MoTe2 (molybdenum(IV) telluride) (P21/m) by PBE+D3(BJ) → lattice constant a 6.334 Å, length of lattice vector b 3.469 Å, lattice parameter c 13.30 Å, crystal density 8.002 g/cm3, ⟨d_NN⟩ 2.729 Å, angle between the a and c axes of the conventional cell 94.16 °; vs lab value: a = 6.32, b = 3.469, c = 13.86 Å (1T' monoclinic, single crystal, 300 K, single-crystal X-ray diffraction, on the paper's own axes), density 7.67 g/cm³ (β, monoclinic)
chalcopyrite silver gallium disulfide (110) (I-42d), 14.0 Å film by PBE+D3(BJ) → E_vac − E_CBM 4.03 eV
AlN (aluminium nitride), neutral Vac_N center, 48-atom cell, Al-rich by PET-OMat-S+D3(BJ) (machine-learned potential) → defect formation energy 1.59 eV
In2PAs (11-20) (R3m), 4.2 Å film by PBE+D3(BJ) → E_vac − E_VBM 5.17 eV
Rb (elemental rubidium) (P1), neutral Vac_Rb center (site 1 of 8), 24-atom cell by PBE → average outward relaxation of the first-neighbor shell around the defect -0.144 Å, largest displacement of a host atom 0.469 Å
ZrMoN2 (P-6m2), neutral H_i center, 32-atom cell, from the pure elements by LAK (remark: doubtful: it includes the strain energy of another functional's geometry) → defect formation energy 0.47 eV
H-phase Ti2CS (11-20), 7.9 Å film by PET-OMat-S (machine-learned potential) → surface formation energy 2.15 J m-2
HfSiO4 (hafnium(IV) silicate) (I41/amd), (110) slab, 4.7 Å film by PBE → ⟨d_NN⟩ 1.736 Å, film thickness t from the outermost nuclear positions 4.256 Å, minimum distance between any two atoms 1.650 Å
YScInN3 (11-20) (P3m1), 6.7 Å film by PBE → E_vac − E_VBM 3.81 eV
CoWP (001) (Pnma), 10.1 Å film by PET-OMAD-S (machine-learned potential) → surface formation energy 2.61 J m-2
SnGe7Si2 (R3m), Ga_Si center (next to 4 Ge), 25% Ga by r2SCAN → average DOS within approximately ±0.4 eV of the Fermi level 0.104 states/eV per atom
CoCu (001) (Pmmn), 15.0 Å film by PBEsol → ⟨d_NN⟩ 2.419 Å, film thickness t from the outermost nuclear positions 13.75 Å, minimum distance between any two atoms 2.401 Å
Si2CGe (11-20) (R3m), 6.8 Å film by PBEsol → work function 4.51 eV
AlAg3 (Pm-3m) by PBE → lattice constant a 4.093 Å
HfGe2 (hafnium digermanide) (Cmcm), (001) slab, 9.4 Å film by r2SCAN+rVV10 (remark: doubtful: it includes the strain energy of another functional's geometry) → surface formation energy 1.43 J m-2
FeSe (iron monoselenide) (P4/nmm), two-dimensional crystal, 4 layers by rev-vdW-DF2 (remark: doubtful) → cleavage energy E_cl 0.39 J m-2
ScAlO3 (scandium orthoaluminate) (R3c) by PBE → Debye temperature from elastic constants 764.6 K
Sb4Se3S3 (Pmn21), sheet, 1 layer by HSE06@PBE → computed minimum vertical band gap 1.724 eV; vs lab value: Sb4Se3S3 (alloy, Pnma): band gap 1.33 eV (nanostructure, optical absorption)
TiVSi4 (Amm2) by PBE → lattice constant a 3.569 Å, length of lattice vector b 3.487 Å, lattice parameter c 13.23 Å, crystal density 4.261 g/cm3, ⟨d_NN⟩ 2.485 Å, minimum distance between any two atoms 2.399 Å
Ta2AsP (100) (Imm2), 5.0 Å film by PET-MAD-S 1.6 (machine-learned potential) → surface formation energy 2.61 J m-2
trigonal elemental selenium (P3121), neutral Li_i center, 27-atom cell by PBE → largest displacement of a host atom 0.340 Å
MgZnSnO4 (Imma) by PBE → mean bond length at the Mg site for 6-fold coordination 2.107 Å
brizziite (sodium metaantimonate), (11-20) slab, 8.0 Å film by HSE06@PBE → computed electronic band gap 3.71 eV; vs lab value: bulk NaSbO3 (ilmenite, R-3): band gap 3.6 eV
NaTh3 (111) (Pm-3m), 8.6 Å film by r2SCAN → average DOS within approximately ±0.2 eV of the Fermi level 1.764 states/eV per atom